Calculated properties

* alpha-Ti (P63/mmc), +2% uniaxial strain along [0001]: HSE06 calculated band gap 0.00 eV; vs observed: unstrained Ti (P63/mmc): band gap = 0 eV (a metal, no gap)
* Nb2RuZn (P4/mmm): r2SCAN+SOC calculated band gap 0.00 eV